Compound & Space group & System & Functional & Remark & Computed energy band gap [eV] & experiment \\
\hline
AlN$_2$Sc & P3m1, No. 156 & - & hybrid DFT (HSE06) & - & 4.49 & - \\
GaN$_6$Sc$_4$Y & Cm, No. 8 & - & DFT (PBEsol) & - & 0.19 & - \\
hafnium disulfide (HfS$_2$) & P-3m1, No. 164 & on the lattice of HfSe2 & HSEsol & - & 2.04 & HfS2 (P-3m1): band gap = 2.06 eV (an indirect gap, at 20 K, by optical transmittance and thermoreflectance, on a single crystal) \\
Al$_2$Ga$_3$P$_5$ & I-4m2, No. 119 & on the lattice of Ga3Al2As5 & LAK & - & 2.00 & - \\
BaAl2TiO6 & R32 & - & AM05 & - & 1.57 & - \\
CoFeO$_6$Pb$_2$ & Fm-3m, No. 225 & at 8 GPa & DFT (LDA) & - & 0.00 & - \\
NaNO2 & Imm2 & - & HSE06@PBE & - & 4.42 & optical gap = 3.14 eV (single crystal, 298 K, approximate, optical absorption edge) \\
GeIn$_2$Sb$_2$Te$_7$ & P3m1, No. 156 & - & DFT (r2SCAN) & doubtful: the gap is so narrow that the bands may be crossed or inverted & 0.14 & - \\
lutetium oxyfluoride (LuOF) & R-3m, No. 166 & - & DFT (PBE) & - & 3.64 & - \\
CdS$_6$Sn$_5$ & Pm, No. 6 & +1.5% biaxial strain in the (010) plane, other dimensions held & HSEsol & - & 1.00 & - \\
Ga$_5$In$_3$Se$_7$Te & Cm, No. 8 & +1.6% biaxial strain in the (100) plane & PBE+D3 & doubtful: the gap is so narrow that the bands may be crossed or inverted & 0.14 & - \\
PbSiSn$_2$ & P3m1, No. 156 & on the lattice of Sn2GeSi & LAK & - & 0.00 & - \\
C$_2$GePb & P3m1, No. 156 & - & hybrid DFT (HSE06) & - & 0.94 & - \\
antimony selenide (Sb$_2$Se$_3$) & C2/m, No. 12 & - & hybrid DFT (HSE06) & - & 1.01 & Sb2Se3 (Pnma): band gap = 1.2 eV (300 K) \\
AlB$_5$N$_6$ & R32, No. 155 & - & PBE0@PBE & - & 5.91 & - \\
cubic perovskite strontium stannate & - & -2% uniaxial strain along [001] & rev-vdW-DF2 & - & 0.84 & unstrained SrSnO3 (Pnma): band gap = 4.0 eV (approximate value) \\
anatase TiO2 & I41/amd & -1.5% uniaxial strain along [001] & GFN1-xTB (tight binding) & - & 1.72 & unstrained TiO2 (anatase, I41/amd): band gap = 3.18 eV \\
BaHfO$_6$PbSr & Pmm2, No. 25 & - & hybrid DFT (HSE06) & - & 2.79 & - \\
dolomite-type C$_2$CdMgO$_6$ & - & -1.5% biaxial strain in the (0001) plane, other dimensions held & HSE06@PBE & - & 5.56 & - \\
B$_3$NiPd$_2$ & Cmcm, No. 63 & - & DFT (PBEsol) & - & 0.00 & - \\
Ca2PH & P3m1 & - & DFT (PBEsol) & - & 1.47 & - \\
tungsten triselenide (WSe$_3$) & P4/ncc, No. 130 & -0.5% biaxial strain in the (001) plane & r²SCAN+rVV10 & - & 0.57 & - \\
tetragonal rutile tin dioxide & - & +1.5% uniaxial strain along [001] & GW (G0W0@PBE) & - & 1.85 & unstrained SnO2 (P42/mnm): band gap = 3.5 eV (approximate) \\
Cs$_5$LiTe$_3$ & P-62m, No. 189 & at 2 GPa & GLLB-SC & - & 3.94 & - \\